We ran DFT-PBEsol on intermetallic SrMg₆Al₂ [P4/mmm, no. 123] (remark: doubtful) and found that its average DOS within approximately ±0.2 eV of the Fermi level is 0.391 states/eV per atom.

We ran DFT-HSE06 on InGa5Al2As8 [C2] and found that its unit-cell edge length a is 8.113 Å, its b-axis length is 11.46 Å, its unit-cell parameter c is 8.115 Å, its crystallographic density Dx is 4.915 g/cm^3, its ⟨dNN⟩ is 2.466 Å and its interaxial angle β in the conventional cell is 90.00 degrees.

We ran HSEsol on intermetallic FeCo₂Ni₉ [P4/mmm, no. 123] (at 2 GPa) and found that its magnetization M is 1.19 μB per atom.

When intermetallic Ta₅W₂ [C2/m, no. 12] (-0.5% biaxial strain in the (001) plane) is calculated with DFT-r2SCAN, the unit-cell edge length a is 10.28 Å, the b-axis length is 3.240 Å, the unit-cell parameter c is 7.344 Å, the crystallographic density Dx is 17.48 g/cm^3, the ⟨dNN⟩ is 2.755 Å and the shortest bond length from W to its first coordination sphere is 2.733 Å.

We ran mBJ on ScHf₂NbO₈ (scandium hafnium niobium oxide) [I4̄m2, no. 119] (on the lattice of AlHf2NbO8) and found that its hole conductivity effective mass (directional harmonic mean) is 3.917 m_e.

We ran DFT-r2SCAN on Hg₄S₃Te₃Zn₂ [P3m1, no. 156] (at 6 GPa) and found that its mean atomic volume is 25.8 Å³/atom.

When Cd3Y4Fe2 [P2/m] (no spin) is calculated with DFT-PBEsol, the theoretical energy gap is 0.00 eV.

When Sb2S2Se [R-3m] is calculated with rev-vdW-DF2 (remark: without LO-TO splitting), the highest-frequency Γ mode without LO–TO splitting is 269 cm⁻¹.

When AgAlSe2 [P-4m2] is calculated with r2SCAN+D3(BJ), the mean atomic volume is 24.2 Å³/atom. As measured, AgAlSe2 (I-42d) has a volume of 23.83 Å³/atom (diffraction).

We ran SCAN+rVV10 on Al₂AsGaIn₃N₅ [Cm, no. 8] and found that its average DOS within approximately ±0.4 eV of the Fermi level is 0.077 states/eV per atom.

We ran r2SCAN+SOC on intermetallic Hf₂CrNi [P4/mmm, no. 123] and found that its magnetization M is 0.38 μB per atom.

When intermetallic TiTaNb [P3m1, no. 156] is calculated with DFT-PBEsol (remark: without LO-TO splitting), the highest-frequency Γ mode without LO–TO splitting is 171 cm⁻¹.

When Au₂HgSe₃SiTe [Cm, no. 8] is calculated with PET-MAD-S 1.6 (machine-learned potential) (remark: doubtful: it relaxed to a cell whose proportions differ from the given one's by over 8%), the compression modulus is 26 GPa.

When MgHg2Te3 [P-3m1] is calculated with BLYP, the formation energy from the elements is -0.41 eV atom⁻¹.

When FMnN [Pmn2₁, no. 31] is calculated with DFT (LDA), the magnetization M is 0.00 μB per atom.

When Mg₃OSe₂ [Immm, no. 71] is calculated with DFT (LDA), the hole conductivity effective mass (directional harmonic mean) is 0.530 m_e and the median optical transition energy is 6.002 eV.

When TeO₂ (tellurium dioxide) [Aea2, no. 41] is calculated with r2SCAN+D3(BJ), the mean atomic volume is 14.1 Å³/atom. Experiment gives TeO2 (P41212) a volume of 14.70 Å³/atom (diffraction).

We ran SCAN on LaYO₃ (lanthanum yttrium oxide) [R3̄, no. 148] and found that its mean atomic volume is 15.9 Å³/atom.

When Ba₃Ag₂Sb₄ (barium silver antimonide) [C2/m, no. 12] is calculated with HISS+SOC, the theoretical energy gap is 0.00 eV.

When intermetallic TiV₅ [P3̄m1, no. 164] is calculated with PET-OMat-S (machine-learned potential), the lowest optical phonon frequency at Γ (imaginary shown as negative) is 125.1 cm⁻¹.

When intermetallic YSn₂ [Cmcm, no. 63] is calculated with DFT-r2SCAN, the formation energy from the elements is -0.65 eV atom⁻¹. Experiment gives it a formation enthalpy of -194.5 kJ/mol, or -0.6721 eV/atom (direct isoperibol calorimetry).

We ran MACE-MPA-0 (machine-learned potential) on Nb3NiO8 [Cm] and found that its GH is 36.99 GPa, its E_Hill is 102.2 GPa, its isotropic Poisson ratio (VRH) is 0.381, its polycrystalline longitudinal sound velocity is 6.422 km/s, its transverse acoustic velocity vT in polycrystalline form is 2.817 km/s and its Debye temperature derived from elastic moduli is 394.6 K.

When L12 Ni₃Sn [Pm3̄m, no. 221] is calculated with PET-OMat-S (machine-learned potential), the mean atomic volume is 12.9 Å³/atom. In the lab, it shows a volume of 13.03 Å³/atom (diffraction).

We ran DFT-PBEsol on intermetallic Ti₄Mo [I4/m, no. 87] (+0.5% uniaxial strain along [100]) and found that its mean atomic volume is 16.2 Å³/atom.

When Nb₃CrAl₂Ge₂ (niobium chromium aluminum germanide) [P3m1, no. 156] is calculated with PET-OMat-S (machine-learned potential) (remark: not the ground state; without LO-TO splitting), the highest-frequency Γ mode without LO–TO splitting is 345 cm⁻¹.

We ran WC on CuCo5Ge3 [P63/mcm] and found that its magnetization M is 0.21 μB per atom.

We ran evGW0@r2SCAN on Au2MgSiS3Se [Cm] and found that its absorption edge at α = 10 μm⁻¹ is 2.996 eV, its 589 nm reflectivity is 21.70 %, its real refractive index (589 nm) is 2.744, its optical extinction coefficient at a wavelength of 589 nm is 0.000, its real refractive index (193 nm) is 2.234 and its optical extinction coefficient at a wavelength of 193 nm is 1.597.

When intermetallic FePtAl [P6₃/mmc, no. 194] is calculated with AM05+SOC, the theoretical energy gap is 0.00 eV.

We ran DFT-PBEsol on BaZnGa₂Ge (barium zinc gallium germanide) [F222, no. 22] (F222 order) and found that its formation energy from the elements is -0.40 eV atom⁻¹.

When intermetallic CaNi₂Al [P4/mmm, no. 123] is calculated with WC (remark: doubtful), the average electron speed at the Fermi level is 3.942 10⁵ m/s.

We ran DFT (LDA) on C₆H₁₄N₄O₄S₂ [P1̄, no. 2] (at 0.5 GPa) and found that its theoretical smallest direct gap is 2.312 eV.

When FeNbF₆ (iron niobium fluoride) [Fm3̄m, no. 225] (no spin) is calculated with DFT-PBEsol, the unit-cell edge length a is 7.820 Å, the crystallographic density Dx is 3.649 g/cm^3 and the ⟨dNN⟩ is 1.952 Å.